In experiments on unstrained Ba3NiNb2O9 (1:2 ordered hexagonal perovskite, P-3m1), a = 5.755, c = 7.067 Å and the density is 6.554 g/cm³ (theoretical density from lattice parameters). We ran r2SCAN on Ba3NiNb2O9 (P-3m1) (-2.25% uniaxial strain along [11-20]) and found that its lattice constant a is 5.756 Å, its lattice constant c is 7.111 Å, its density is 6.613 g/cm³, its mean distance to the nearest neighbour is 2.143 Å, its shortest distance from Ba to its first shell of neighbours is 2.815 Å and its longest distance from Ba to its first shell of neighbours is 2.909 Å.
When SnH4 (I-43m) is calculated with HSE06+D3 (remark: doubtful: two programs disagree under rev-vdW-DF2), the lattice constant a is 5.612 Å.
We ran r2SCAN on Ti6W5Ru (Immm) and found that its lattice constant a is 4.447 Å, its lattice constant b is 6.364 Å, its lattice constant c is 13.29 Å, its density is 11.54 g/cm³ and its mean distance to the nearest neighbour is 2.698 Å.
We ran r2SCAN on Sr4AuZn3 (Pmm2) (-2% biaxial strain in the (001) plane) and found that its lattice constant a is 4.482 Å, its lattice constant b is 4.488 Å, its lattice constant c is 12.10 Å, its density is 5.074 g/cm³, its mean distance to the nearest neighbour is 2.977 Å and its shortest distance from Au to its first shell of neighbours is 2.683 Å.
We ran HSE06 on Ba2Sr2Se3Te (Pmmm) and found that its lattice constant a is 4.658 Å, its lattice constant b is 6.551 Å, its lattice constant c is 9.345 Å, its density is 4.742 g/cm³, its mean distance to the nearest neighbour is 3.251 Å and its shortest distance from Ba to its first shell of neighbours is 3.214 Å.
When CaN6 (Fddd) is measured, a = 5.954, b = 11.036, c = 11.331 Å (single crystal, single-crystal X-ray diffraction, on the paper's own axes). When unstrained CaN6 (Fddd) is measured, the density is 2.2 g/cm³. We ran HSE06 on CaN6 (Fddd) (-3.6% biaxial strain in the (100) plane) and found that its lattice constant a is 6.098 Å, its lattice constant b is 10.70 Å, its lattice constant c is 11.04 Å, its density is 2.290 g/cm³, its mean distance to the nearest neighbour is 1.356 Å and its shortest distance from Ca to its first shell of neighbours is 2.487 Å.
We ran r2SCAN on Ta2NbIr3Ga3 (Amm2) (Amm2 order with 0% unlike pairs) and found that its lattice constant a is 2.922 Å, its lattice constant b is 12.85 Å, its lattice constant c is 7.415 Å, its density is 14.79 g/cm³ and its mean distance to the nearest neighbour is 2.658 Å.
When Ti2Co4GaAl (P4/mmm) is calculated with r2SCAN, the lattice constant a is 4.090 Å, the lattice constant c is 5.879 Å, the density is 7.229 g/cm³ and the mean distance to the nearest neighbour is 2.515 Å.